At the HSE06 + SOC level, conduction electrons in lead orthosilicate [P-1] shows a 600 K Seebeck coefficient when doped to 1e+18 carriers per cubic centimeter of -676 μV/K, a 600 K Seebeck coefficient when doped to 1e+19 carriers per cubic centimeter of -478 μV/K, a 600 K Seebeck coefficient when doped to 1e+20 carriers per cubic centimeter of -284 μV/K and a 600 K Seebeck coefficient when doped to 1e+21 carriers per cubic centimeter of -103 μV/K.
According to r2SCAN + SOC, CaMgIn4S8 [R3m] (remark: The undoped crystal's own electrons and holes change the coefficient by 10 μV/K or more up to 10¹⁸ per cm³ at 900 K, and the second set's often at heavier doping and lower temperature too. Those values hang on the gap, and on giving electrons and holes the same relaxation time. r2SCAN usually makes a gap too narrow. HSE06 gives these bands a gap of 1.52 eV) has a S_a (undoped, 600 K) of -829 μV/K, a S_a (undoped, 900 K) of -548 μV/K, an undoped c-axis Seebeck coefficient at 600 K of -828 μV/K and an undoped c-axis Seebeck coefficient at 900 K of -544 μV/K.
At the r2SCAN+rVV10 level, K3CeY2Se6 [C2/m] shows a vibrational free energy at 50 K of 23 meV per atom, a vibrational free energy at 100 K of 18 meV per atom, a vibrational free energy at 200 K of -5 meV per atom, a vibrational free energy at 298 K of -41 meV per atom, a vibrational free energy at 600 K of -192 meV per atom and a vibrational free energy at 1000 K of -453 meV per atom.
At the r2SCAN level, dysprosium aluminium borate [R32] (at 300 K) shows a size of cubic forces relative to harmonic forces in per cent for classical thermal motion of 11, a 4ph percentage of the scattering rate of heat-carrying modes of 6 and a Wigner coherence term as a percentage of total κ_L of 6.
According to r2SCAN, calcium diazenide [I4/mmm] has a frequency-pressure slope of the highest phonon mode of 4.2 cm-1/GPa, a Grüneisen parameter of the highest-frequency mode of 0.22, a lowest mode Grüneisen constant from 50 cm-1 upwards of 0.22 and a B_0 of 82 GPa. When it is measured, the bulk modulus is 89 GPa (298 K, synchrotron powder XRD in a diamond-anvil cell).
At the HSE06 + SOC level, conduction electrons in rubidium dodecahydro-closo-dodecaborate [Fm-3] shows a peak thermoelectric power factor per relaxation time at 300 K of 3.1 ×10¹⁰ W/(m K² s), a peak thermoelectric power factor per relaxation time at 600 K of 8.5 ×10¹⁰ W/(m K² s) and a peak thermoelectric power factor per relaxation time at 900 K of 15 ×10¹⁰ W/(m K² s).
According to HSE06 + SOC, p-type carriers in lithium yttrium borohydride [P-42m] has a 300 K Seebeck coefficient when doped to 1e+18 carriers per cubic centimeter of 665 μV/K, a 300 K Seebeck coefficient when doped to 1e+19 carriers per cubic centimeter of 467 μV/K, a 300 K Seebeck coefficient when doped to 1e+20 carriers per cubic centimeter of 274 μV/K and a 300 K Seebeck coefficient when doped to 1e+21 carriers per cubic centimeter of 109 μV/K.
According to HSE06, Cu3NbSeS3 [R3m] has a high-frequency dielectric constant of 5.69, a refraction index of 2.39, a birefringence Δn of 0.022, a sub-bandgap reflectance of 0.168 and an electronic polarizability volume of 24.6 Å³ per formula unit.